DFT results

## tetragonal Ni2Cu5Co in No. 139
PBEsol results
calculated band gap: 0.00 eV

## orthorhombic Cd2Mg2RbKCs2Sb4 in No. 42, [100] axis strained uniaxially by +1.2%
r2SCAN results
calculated band gap: 0.58 eV

## Ag2CuF4 in Cmce, +1% biaxial strain in the (001) plane, other dimensions held
RS-DDH results
calculated band gap: 3.55 eV

## MnBiO3 in Pm-3m
HSE06 results
calculated band gap: 0.00 eV
experimental value: MnBiO3 (monoclinic distorted perovskite, C2/c): band gap 0.9 eV (powder, soft X-ray emission and absorption)

## tetragonal Al4NiCoRu2 in No. 123, P4/mmm ordering, 100% unlike pairs
vdW-DF2 results
calculated band gap: 0.00 eV

## CuAlF4 in P-43m, at 6 GPa
B3LYP results
calculated band gap: 2.60 eV

## tetragonal AlCuAg2 in No. 123, lattice fixed to that of Ni2CuAl
PBEsol results
calculated band gap: 0.00 eV

## tetragonal K4Mg4As2BiSb in No. 107
r2SCAN+SOC results
calculated band gap: 1.07 eV